First-principles data

## chromium monoboride (Cmcm), ε_[010] = +2%, uniaxial
WC results
average DOS within approximately ±0.2 eV of the Fermi level: 0.681 states/eV per atom
average Fermi velocity: 3.350 10⁵ m/s

## rock-salt indium nitride (Fm-3m), ε_[001] = +0.75%, uniaxial
LDA results
remark: doubtful: the result may owe much to the strain of another method's geometry
average DOS within approximately ±0.2 eV of the Fermi level: 0.040 states/eV per atom

## Zr5CN4 (R-3m)
RPBE results
average DOS within approximately ±0.2 eV of the Fermi level: 0.337 states/eV per atom

## manganese gallium silicide Mn2GaSi (Pmn2_1), alternating spin-up and spin-down (100) planes
r²SCAN results
average DOS within approximately ±0.2 eV of the Fermi level: 0.432 states/eV per atom
largest local spin magnetic moment μ_spin: 2.851 Bohr magnetons

## intermetallic Ru3Sn2 (R-3m)
SCAN results
average DOS within approximately ±0.2 eV of the Fermi level: 0.738 states/eV per atom
spin polarization near the Fermi level: -30.15 %
largest local spin magnetic moment μ_spin: 0.554 Bohr magnetons

## intermetallic PtSn4 (Ccce), ε_[001] = -3%, uniaxial
MS2 results
average DOS within approximately ±0.2 eV of the Fermi level: 0.368 states/eV per atom

## tungsten titanium vanadium carbide WTi2V2C5 (R3m), +2.4% biaxial strain parallel to (0001), zero out-of-plane strain
PBE results
average DOS within approximately ±0.2 eV of the Fermi level: 0.369 states/eV per atom
total energy per atom referenced to zero strain: 23.19 meV/atom
average in-plane stress (σxx + σyy)/2 (tensile > 0): 15.20 GPa

## D03 W3Ta
TPSS results
average DOS within approximately ±0.2 eV of the Fermi level: 0.377 states/eV per atom
average Fermi velocity: 7.939 10⁵ m/s

## Sb3AlAs4 (Pmm2), on the lattice of In3AlAs4
PBEsol results
average DOS within approximately ±0.2 eV of the Fermi level: 0.409 states/eV per atom

## Ti2PdZn (P4/mmm), -3% biaxial strain in the (001) plane
vdW-DF results
average DOS within approximately ±0.2 eV of the Fermi level: 1.171 states/eV per atom
average Fermi velocity: 2.272 10⁵ m/s
total energy per atom referenced to zero strain: 6.211 meV/atom
average in-plane stress (σxx + σyy)/2 (tensile > 0): -2.028 GPa

## Zn3Sb2 (Pn-3m), at 4 GPa
r²SCAN results
average DOS within approximately ±0.2 eV of the Fermi level: 0.179 states/eV per atom

## tungsten chromium nitride WCrN2 (P3m1)
r²SCAN results
average DOS within approximately ±0.2 eV of the Fermi level: 0.288 states/eV per atom
average Fermi velocity: 3.333 10⁵ m/s
spin polarization near the Fermi level: 48.23 %
largest local spin magnetic moment μ_spin: 2.166 Bohr magnetons

## hexagonal molybdenum phosphide
rSCAN results
average DOS within approximately ±0.2 eV of the Fermi level: 0.381 states/eV per atom
average Fermi velocity: 6.284 10⁵ m/s

## Hg3BN3 (P4/mmm)
PBEsol results
average DOS within approximately ±0.2 eV of the Fermi level: 0.211 states/eV per atom
c11: 173.1 GPa
c12: 105.8 GPa
c13: 71.11 GPa
c33: 138.1 GPa
c44: 16.99 GPa

## intermetallic WCu (P4/nmm), -0.8% (100) biaxial strain
PW91 results
average DOS within approximately ±0.2 eV of the Fermi level: 0.525 states/eV per atom
average Fermi velocity: 4.060 10⁵ m/s

## vanadium(III) oxybromide, nanosheet, under an in-plane biaxial strain of +1.5%
BLYP results
average DOS within approximately ±0.2 eV of the Fermi level: 0.836 states/eV per atom
spin polarization near the Fermi level: 100 %
largest local spin magnetic moment μ_spin: 1.877 Bohr magnetons

## face-centered cubic copper
PBE results
average DOS within approximately ±0.2 eV of the Fermi level: 0.293 states/eV per atom
average Fermi velocity: 11.25 10⁵ m/s
G_VRH: 59.07 GPa
VRH Young's modulus: 156.9 GPa
c11: 193.4 GPa
c12: 131.0 GPa
measured: shear modulus 44.1 GPa (291 K), Young's modulus 125 GPa (fcc, 298 K), C11 168.4 GPa (single crystal, 300 K), C12 123 GPa (fcc, single crystal, 298 K)

## intermetallic Ni3In2Bi2 (C2/m), +4.5% biaxial strain parallel to (100), zero out-of-plane strain
r²SCAN results
average DOS within approximately ±0.2 eV of the Fermi level: 0.540 states/eV per atom
total energy per atom referenced to zero strain: 41.03 meV/atom
average in-plane stress (σxx + σyy)/2 (tensile > 0): 6.730 GPa

## CaSc2NbO6 (R32)
PBEsol results
average DOS within approximately ±0.2 eV of the Fermi level: 0.431 states/eV per atom

## CdGa2SiO6 (P-6m2)
PBEsol results
average DOS within approximately ±0.2 eV of the Fermi level: 0.057 states/eV per atom

## intermetallic CoNiCu (Imm2), +3% biaxial strain parallel to (100), zero out-of-plane strain
PBE results
average DOS within approximately ±0.2 eV of the Fermi level: 1.180 states/eV per atom
average Fermi velocity: 2.366 10⁵ m/s
spin polarization near the Fermi level: -72.99 %
largest local spin magnetic moment μ_spin: 1.738 Bohr magnetons

## titanium carbide (P6_3mc)
r²SCAN results
remark: doubtful
average DOS within approximately ±0.2 eV of the Fermi level: 0.110 states/eV per atom

## calcium iron tantalum oxide Ca2FeTaO6 (P4/mmm)
PBE results
remark: doubtful: the average over energy may be far from the value at the Fermi level itself, and can even change the other way
average DOS within approximately ±0.2 eV of the Fermi level: 0.286 states/eV per atom
spin polarization near the Fermi level: -48.09 %

## ordered TiGa0.5Al0.5 (Pmmm), -2% (001) biaxial strain
LDA results
average DOS within approximately ±0.2 eV of the Fermi level: 0.831 states/eV per atom

## HfGeN2 (P4/mmm)
PBE results
average DOS within approximately ±0.2 eV of the Fermi level: 0.356 states/eV per atom
average Fermi velocity: 7.226 10⁵ m/s

## KLaHfNbO6 (F-43m), at 1.5 GPa
PBE results
average DOS within approximately ±0.2 eV of the Fermi level: 0.266 states/eV per atom

## RuSn2 (I4/mcm)
PBEsol results
average DOS within approximately ±0.2 eV of the Fermi level: 0.661 states/eV per atom

## neodymium cuprate (I4/mmm)
LDA results
average DOS within approximately ±0.2 eV of the Fermi level: 2.704 states/eV per atom
spin polarization near the Fermi level: 97.30 %
largest local spin magnetic moment μ_spin: 2.840 Bohr magnetons
measured: ordered moment 1.3 μB (for Nd, 0.4 K, neutron diffraction)

## iridium platinum germanide IrPtGe2 (Pmc2_1), -2.4% (010) biaxial strain
PBEsol results
average DOS within approximately ±0.2 eV of the Fermi level: 0.160 states/eV per atom

## Pd4Sr2As2SbP (P4mm), +2.4% (100) biaxial strain
PBEsol results
average DOS within approximately ±0.2 eV of the Fermi level: 0.460 states/eV per atom
total energy per atom referenced to zero strain: 11.01 meV/atom
average in-plane stress (σxx + σyy)/2 (tensile > 0): 3.482 GPa

## intermetallic Nb2FePt3 (R-3m), in the unit cell of Hf2FePt3
PBEsol results
average DOS within approximately ±0.2 eV of the Fermi level: 1.338 states/eV per atom
spin polarization near the Fermi level: -12.39 %
largest local spin magnetic moment μ_spin: 2.607 Bohr magnetons

## GaInAsSb (P3m1)
MS2 results
average DOS within approximately ±0.2 eV of the Fermi level: 0.092 states/eV per atom